DFT results

[PBE0] CoSn-type RhPb: formation enthalpy = -0.33 eV atom⁻¹; vs measured: formation enthalpy -33 kJ/mol (high-temperature direct synthesis calorimetry)